We ran r2SCAN+rVV10 on Y2Cd (space group I4/mmm) and found that its maximum atomic magnetic moment μ_max is 0.31 μB, its μ_0M_s is 0.00 T, its abs(P(EF)) is 0.00 % and its energy gain of the FM state over the most stable alternative spin configuration is -9 meV per magnetic atom. When PbBi2Te4 (space group R-3m) is calculated with the study of doping limits (r2SCAN+rVV10, against HSE06's band edges), the p-type dopability limit above the valence band edge is 0.15 eV and the n-type pinning energy below the CBM is 0.25 eV. When Zn3MoN4 (space group Pmn21) is calculated with r2SCAN meta-GGA, the magnetic moment per atom is 0.00 Bohr magnetons per atom. We ran r2SCAN meta-GGA on the (113) surface of Fe5Ni7 (space group P4/mmm) (slab: large) and found that its O adsorption energy (r2SCAN) is -0.792 eV. We ran r2SCAN meta-GGA on the (20-1) surface of SrAlTaO5 (space group C2/c) and found that its surface energy is 1.21 J m⁻². We ran r2SCAN+rVV10 on H5BNCl (space group Cmc21) and found that its ρ_calc is 1.39 g/cm^3, its formation energy with respect to competing phases is 25 meV atom⁻¹ and its cohesive energy per atom is 3.56 eV/atom. When Ca7ZnV8O16 (space group C2/m) is calculated with HSE06 hybrid DFT, the magnetic moment per atom is 0.00 Bohr magnetons per atom. We ran r2SCAN meta-GGA on protactinium dicarbide (space group I4/mmm) and found that its formation energy is -0.38 eV/atom. When the (013) surface of GaAl3N4 (space group Pm) is calculated with r2SCAN+rVV10, the surface energy is 2.58 J m⁻². When the (110) surface of HgBeSe2 (space group I-42d) is calculated with r2SCAN+rVV10, the E_vac − E_CBM (semilocal DFT) is 4.41 eV and the ionization potential (semilocal DFT) is 5.79 eV. We ran HSE06 hybrid DFT on palladium metaarsenate (space group P-31m) and found that its maximum atomic magnetic moment μ_max is 1.44 μB, its μ_0M_s is 0.00 T and its energy gain of the FM state over the most stable alternative spin configuration is -29 meV per magnetic atom. Experimentally, it has an ordered moment of 1.92 μB (for Pd, 5 K, neutron powder diffraction). When the (210) surface of Ba2AgInO4 (space group P4/mmm) is calculated with r2SCAN meta-GGA, the surface energy is 0.83 J m⁻². When ScNi5 (space group P6/mmm) is calculated with r2SCAN meta-GGA, the minimum site-exchange energy of two unlike atoms is 2.18 eV. We ran r2SCAN meta-GGA on strontium aluminate (space group P21/c) (remark: without LO-TO splitting) and found that its ω_max(Γ) is 894 1/cm. We ran r2SCAN meta-GGA on FePd4 (space group I4/m) and found that its ρ_calc is 11.01 g/cm^3, its formation energy with respect to competing phases is 26 meV atom⁻¹, its cohesive energy per atom is 4.34 eV/atom and its DOS at the Fermi level is 0.82 per eV per atom. When ThPt2Zn4 (space group P42/mnm) is calculated with r2SCAN meta-GGA, the modulus of rigidity (G) is 25 GPa and the Young's modulus of elasticity is 70 GPa.